Computed values

GW (G0W0 from PBE) gives InSc2AlN4 in P-4m2 (+1.5% biaxial strain in the (001) plane) a calculated electronic band gap of 2.63 eV.
HSE06 hybrid DFT predicts that MgP₂Si in P3m1 (in the MgSiAs₂ lattice) has a calculated electronic band gap of 0.00 eV. Measurements on unstrained MgP2Si (chalcopyrite, I-42d) find a band gap of 2.34 eV (UV-vis-NIR transmittance).
HSE06@PBE predicts that ordered LiBr₀.₅Cl₀.₅ in R-3m has a calculated electronic band gap of 6.27 eV.
DFT (PBE) predicts that GeSiCSn in R3m (-2% biaxial strain in the (0001) plane) has a calculated electronic band gap of 0.00 eV.
DFT (PBE) predicts that Ag₃Au in Cmmm ([001] axis strained by +3%, remaining dimensions unchanged) has a calculated electronic band gap of 0.00 eV.
HSE06@PBE gives HfCl4 in P2/c a calculated electronic band gap of 5.45 eV.
HSE06 hybrid DFT gives InLiO₂ in P4₁2₁2 a calculated electronic band gap of 3.27 eV. Experiment gives InLiO2 (I41/amd) an optical gap of 4.0 eV (from a Tauc plot, at an unstated temperature, by diffuse reflectance, on a powder).
BLYP+U predicts that CoLi₂Mn₃O₈ in R3m ((0001) biaxial strain, ε = +0.5%) has a calculated electronic band gap of 1.05 eV.
TPSS predicts that Hf₂S₈TiZr in C222 has a calculated electronic band gap of 0.26 eV.
GLLB-SC gives ordered Mg₀.₅Zn₀.₅O in P3m1 (-0.5% [1-100] uniaxial strain) a calculated electronic band gap of 3.86 eV. When Mg0.5Zn0.5O (alloy) is measured, the band gap is 4.5 eV (film, metastable solid solution).
HSE06@PBE predicts that CaLu₂S₄ in Fd-3m has a calculated electronic band gap of 3.71 eV.
DFT-LDA predicts that half-Heusler HfNiSi has a calculated electronic band gap of 0.74 eV.
DFT (PBE) predicts that HfSnS4 in Cmmm (at 1 GPa) has a calculated electronic band gap of 0.00 eV.
DFT (PBE) predicts that BaSrTi2O6 in P4/mmm has a calculated electronic band gap of 1.87 eV. Measurements on Ba0.5Sr0.5TiO3 (alloy, Pm-3m) find an optical gap of 3.96 eV (film).
PBE0 gives rhombohedral BaO₃Ti a calculated electronic band gap of 4.54 eV. In experiments on BaO3Ti (tetragonal, P4mm), the band gap is 3.3 eV.
DFT (PBE) gives AsBaCaLuO₆ in P4₂/mmc (+2% (001) biaxial strain, out-of-plane dimension fixed) a calculated electronic band gap of 2.66 eV.
PBE0@PBE predicts that In2GaN3 in P-3m1 (+1.5% biaxial strain in the (10-10) plane) has a calculated electronic band gap of 2.12 eV.
DFT-LDA predicts that As₂Ga₃P in P3m1 (P3m1 site ordering, fraction of unlike pairs = 17%) has a calculated electronic band gap of 0.62 eV.
HSE06@PBE predicts that CsF₅PbSn in Fmmm has a calculated electronic band gap of 4.34 eV.
WC gives TaZrTi2O8 in Cmm2 a calculated electronic band gap of 0.00 eV.
PW91 gives fluorite-type BaF₂ ((110) biaxial strain, ε = -1%) a calculated electronic band gap of 6.77 eV. When unstrained BaF2 (fluorite, Fm-3m) is measured, the band gap is 10.59 eV (low temperature).
optB88-vdW predicts that NW in P6₃/mmc (+1.5% [1-100] uniaxial strain) has a calculated electronic band gap of 0.00 eV.
mBJ gives O₃PtZn in Cmcm (at 2 GPa) a calculated electronic band gap of 2.30 eV.
HSE06@PBE gives t-O₂Zr a calculated electronic band gap of 6.12 eV. As measured, it has a band gap of 5.8 eV (tetragonal).
WC gives FRb in P6₃/mmc a calculated electronic band gap of 5.06 eV. In the lab, FRb (phase not stated) shows a band gap of 10.3 eV (single crystal, direct).
r2SCAN meta-GGA gives Fe3Co2Ni in P4/mmm (+3.6% shear strain between [100] and [001]) a calculated electronic band gap of 0.00 eV.
HSE06@PBE predicts that HfSSe in P3m1 has a calculated electronic band gap of 1.13 eV.
GFN1-xTB (tight binding) predicts that GeSi₂ in P-3m1 has a calculated electronic band gap of 0.48 eV.
TPSS gives AsInPt₂ in Pmn2₁ a calculated electronic band gap of 0.00 eV.
HSE06@PBE gives GaInO₃ in Cm a calculated electronic band gap of 3.03 eV. As measured, GaInO3 (β-Ga2O3 type, C2/m) has a band gap of 3.3 eV (approximate).
DFT (PBEsol) gives HfO₄Si in I-4m2 (in the HfTiO₄ lattice) a calculated electronic band gap of 3.56 eV. Measurements on unstrained HfO4Si (amorphous) find a band gap of 6.0 eV.
r2SCAN0 gives CdI2-type Cl₂Mg a calculated electronic band gap of 7.96 eV. Measurements on Cl2Mg (R-3m) find a band gap of 9.2 eV.